Formula & Space group & Method & Remark & Result & experiment \\
\hline
CdPb3Sn2S6 & Pm & PBE & - & density 6.299 g/cm^3; unit-cell parameter a 7.199 angstrom; b 4.164 angstrom; c lattice constant 10.23 angstrom; lattice angle β of the conventional cell 90.21 degrees; mean bond length at the Pb site for 6-fold coordination 2.989 angstrom & - \\
Zr3SiC4 & P63mc, No. 186 & PBE & - & density 5.091 g/cm^3; mean nearest-neighbour distance 2.001 angstrom; unit-cell parameter a 7.394 angstrom; c lattice constant 4.820 angstrom; mean bond length at the Si site for 4-fold coordination 1.951 angstrom; mean bond length at the Zr site for 4-fold coordination 2.227 angstrom & - \\
Au2K10AsP3 & P3m1, No. 156 & PBEsol & - & density 3.087 g/cm^3; mean nearest-neighbour distance 2.922 angstrom; unit-cell parameter a 5.619 angstrom; c lattice constant 18.75 angstrom; average As nearest-neighbor distance 2.509 angstrom; average P nearest-neighbor distance 2.378 angstrom & - \\
Zn7HgSeS7 & Pm, No. 6 & PBE & - & density 4.666 g/cm^3; mean nearest-neighbour distance 2.377 angstrom; unit-cell parameter a 6.800 angstrom; b 3.911 angstrom; c lattice constant 12.87 angstrom; lattice angle β of the conventional cell 90.01 degrees & - \\
Al3LiCa2 & C2/m, No. 12 & PBEsol & - & density 2.171 g/cm^3; mean nearest-neighbour distance 2.982 angstrom; mean bond length at the Al site for 6-fold coordination 2.831 angstrom; mean bond length at the Li site for 6-fold coordination 2.835 angstrom & - \\
SnGe2N4 & P21/m & PBEsol & doubtful & density 5.526 g/cm^3 & - \\
Ge2Sn5Si & R3m & PBEsol & - & density 5.353 g/cm^3; mean nearest-neighbour distance 2.653 angstrom; unit-cell parameter a 4.380 angstrom; c lattice constant 42.96 angstrom; mean bond length at the Si site for 4-fold coordination 2.639 angstrom; mean bond length at the Sn site for 4-fold coordination 2.703 angstrom & - \\
Mo3NbTaZrC6 & Pm, No. 6 & PBEsol & - & density 9.268 g/cm^3; mean nearest-neighbour distance 2.172 angstrom; unit-cell parameter a 5.421 angstrom; b 3.121 angstrom; c lattice constant 7.677 angstrom; lattice angle β of the conventional cell 90.21 degrees & - \\
SnGeSi2O8 & C2 & PBE & - & density 3.150 g/cm^3; mean nearest-neighbour distance 1.684 angstrom; unit-cell parameter a 5.083 angstrom; b 15.72 angstrom; c lattice constant 5.489 angstrom; lattice angle β of the conventional cell 115.5 degrees & - \\
Gd4Lu3ScO12 & P-1 & PBE & - & density 8.403 g/cm^3; mean nearest-neighbour distance 2.191 angstrom; unit-cell parameter a 5.625 angstrom; b 5.890 angstrom; c lattice constant 8.296 angstrom; mean bond length at the Sc site for 6-fold coordination 2.143 angstrom & - \\
zinc-blende GeC & F-43m, No. 216 & PBE & - & density 5.715 g/cm^3; mean nearest-neighbour distance 1.999 angstrom; mean bond length at the Ge site for 4-fold coordination 1.999 angstrom; mean bond length at the C site for 4-fold coordination 1.999 angstrom & - \\
Hg3Ca2Sr & P-3m1, No. 164 & PBEsol & - & density 7.789 g/cm^3; mean nearest-neighbour distance 3.224 angstrom; unit-cell parameter a 5.364 angstrom; c lattice constant 6.583 angstrom; mean bond length at the Sr site for 8-fold coordination 3.305 angstrom; mean bond length at the Ca site for 8-fold coordination 3.278 angstrom & - \\
ScInGaAlS6 & R3 & PBE & - & density 3.713 g/cm^3; mean nearest-neighbour distance 2.468 angstrom; unit-cell parameter a 6.374 angstrom; c lattice constant 17.11 angstrom; mean bond length at the In site for 6-fold coordination 2.663 angstrom; mean bond length at the Sc site for 6-fold coordination 2.571 angstrom & - \\
GaIn4Sb5 & Imm2 & r²SCAN & - & density 5.573 g/cm^3; mean nearest-neighbour distance 2.768 angstrom; unit-cell parameter a 4.578 angstrom; b 22.89 angstrom; c lattice constant 6.469 angstrom; mean bond length at the In site for 4-fold coordination 2.832 angstrom & - \\
Nb2VTaSe10 & Pm, No. 6 & PBEsol & - & density 5.360 g/cm^3; mean nearest-neighbour distance 2.395 angstrom; unit-cell parameter a 6.103 angstrom; b 3.866 angstrom; c lattice constant 15.86 angstrom; lattice angle β of the conventional cell 90.81 degrees & - \\
LuCl3 & C2/m, No. 12 & PBE+D3(BJ) & - & density 4.059 g/cm^3; mean nearest-neighbour distance 2.594 angstrom; unit-cell parameter a 6.678 angstrom; b 11.53 angstrom; c lattice constant 6.375 angstrom; lattice angle β of the conventional cell 110.3 degrees & density 3.98 g/cm³ (given as specific gravity), a = 6.7, b = 11.607, c = 6.396 Å (powder, synchrotron X-ray diffraction, on the paper's own axes) \\